formula & symmetry & system & functional & remark & result & observed \\
\hline
Zn2SeTe & P3m1 & Bi substituting for Te (site 4 of 4), 1 in 12 & DFT-HSE06 & doubtful & calculated widest gap near the Fermi level 0.774 eV; net spin moment of the cell 0.000 μB; largest spin moment on one atom 0.000 μB & undoped ZnSe0.5Te0.5 (alloy, F-43m): band gap 2.12 eV \\
InGa₃Al₃Sb₇ & R3m & Sb-site Sn (site 6 of 7), 1 of 28 replaced & DFT-HSE06 & - & calculated widest gap near the Fermi level 0.729 eV; calculated gap between filled and empty levels 0.000 eV & - \\
tetragonal SrTiO3 & I4/mcm & Lu substituting for Sr, 1 in 8 & PBEsol0 & - & calculated widest gap near the Fermi level 3.659 eV; calculated gap between filled and empty levels 0.000 eV & undoped SrTiO3 (perovskite, I4/mcm): band gap 3.22 eV (single crystal, 8 K, photoluminescence) \\
CsRbMg2Bi2 & P4mm & neutral Bi vacancy (site 1 of 2), 24-atom cell & DFT-HSE06 & doubtful: a hybrid seldom loses a moment, so this one has probably kept a false state from its start & calculated widest gap near the Fermi level 0.651 eV; calculated gap between filled and empty levels 0.000 eV; net spin moment of the cell 0.000 μB; largest spin moment on one atom 0.000 μB & - \\
tavorite-type VPO₄F & - & vanadium-site Fe, 1 of 4 replaced & DFT-r2SCAN & doubtful & calculated widest gap near the Fermi level 0.667 eV & - \\
MgZrTa2O8 & P2 & N substituting for O (site 2 of 4), 1 in 16 & DFT-r2SCAN & doubtful & calculated widest gap near the Fermi level 2.322 eV & - \\
Cs₂UO₂Cl₄ & C2/m & neutral U vacancy, supercell size: 36 atoms & DFT-HSE06 & - & calculated widest gap near the Fermi level 1.868 eV; calculated gap between filled and empty levels 1.059 eV & - \\
NbSeI₃ & C2/c & Se-site Cl, 1 of 8 replaced & HSE06+D3 & - & calculated widest gap near the Fermi level 1.003 eV; calculated gap between filled and empty levels 1.003 eV; net spin moment of the cell 1 μB; largest spin moment on one atom 0.435 μB & - \\